DFT results

crystal	space group	method	calculated E_g^dir [eV]	experimental value
NbNO	I4_1md, tetragonal	HSE06@PBE	2.839	NbNO (P21/c): band gap 2.1 eV (film)